Formula & Symmetry & Case & Theory & Result & expt. \\
\hline
Cu₄PSe₈ & P2/c, #13 & non-spin-polarized & r2SCAN+rVV10 & ΔEf -0.11 eV/atom & - \\
Be4Si3CN8 & P1 & - & r²SCAN & V/N 7.8 A^3/atom & - \\
CoPd5Si2 & P21/m & (100) surface & r²SCAN & surface energy γ 1.68 J m-2 & - \\
LiZnGe₃ & Pmc2₁, #26 & - & r²SCAN & net magnetization 0.00 μB/atom & - \\
BeB₂C₂ & P3̄m1, #164 & - & r²SCAN & calculated energy band gap 1.63 eV & - \\
Cs₈In₆Si₇O₂₆ & P1, #1 & - & r2SCANh & calculated lowest direct bandgap 3.45 eV; mass density 4.96 g/cc; formation energy with respect to competing phases 72 meV per atom & - \\
sodium zinc arsenate & P6₃, #173 & - & HSE06 & net magnetization 0.00 μB/atom & - \\
Ba₂SiSb₆ & C2/m, #12 & - & r²SCAN & V/N 35.5 A^3/atom & - \\
In2TeS5 & P21/c & - & r2SCAN+rVV10 & mass density 4.42 g/cc; formation energy with respect to competing phases 29 meV per atom; cohesive energy per atom 3.35 eV/atom & - \\
alpha-dicobalt silicide & - & compare: mixture & GGA-PBEsol & band gap calculated with the PBEsol functional 0.00 eV & band gap = 0 eV (metallic, no gap) \\
BaMgO₂ & P3₁21, #152 & - & diffusion Monte Carlo on cohesion (with LDA's fixed nodes, against r2SCAN) & DMC correction to E_coh -0.15 eV/atom & - \\
Al₃C₂N & P6̄m2, #187 & - & r²SCAN & net magnetization 0.00 μB/atom & - \\
magnesium tetraboride & Pnma, #62 & - & diffusion Monte Carlo on cohesion (with LDA's fixed nodes, against r2SCAN) & DMC correction to E_coh -0.21 eV/atom & - \\
MoSi₂O₇ & P2₁, #4 & - & r2SCAN+rVV10 & mass density 3.41 g/cc; formation energy with respect to competing phases 29 meV per atom; cohesive energy per atom 6.20 eV/atom & - \\
Ca₂RhO₄ & I4/mmm, #139 & - & r²SCAN & ΔEf -2.19 eV/atom & - \\
AlPO4 & P21 & - & r²SCAN & V/N 15.3 A^3/atom & AlPO4 (P3121): volume = 12.86 Å³/atom (diffraction) \\
SrTiCu & I4/mmm & - & r²SCAN & V/N 27.2 A^3/atom & - \\
MgVSi₂O₆ & C2/c, #15 & - & r2SCAN+U & mass density 3.67 g/cc; formation energy with respect to competing phases 20 meV per atom & - \\
Ca₂La₃Ge₅ & P6₃/mmc, #194 & - & r²SCAN & mass density 4.92 g/cc; formation energy with respect to competing phases 195 meV per atom; cohesive energy per atom 4.23 eV/atom; electronic DOS g(EF) 0.96 per eV per atom & - \\
Pd₅Te & C2/m, #12 & - & GGA-PBEsol & calculated energy band gap 0.00 eV & Pd5Te (phase not stated): band gap = 0 eV (a metal, no gap) \\
CoNi₃Sn₄ & P3̄m1, #164 & - & r²SCAN & net magnetization 0.00 μB/atom & - \\
Zn₂ScAlSeS₄ & R3m, #160 & - & optB86b-vdW & net magnetization 0.00 μB/atom & - \\
CrRuSbO7 & C2 & - & r2SCAN+U+rVV10 & mass density 6.10 g/cc; electronic DOS g(EF) 0.343 per eV per atom & - \\
MgNiSi2O6 & P21/c & - & r2SCAN+U & largest local moment 1.72 Bohr magnetons; saturation magnetic polarisation Js 0.00 T; energy of the lowest non-ferromagnetic order relative to the ferromagnetic state -1 meV per magnetic atom & - \\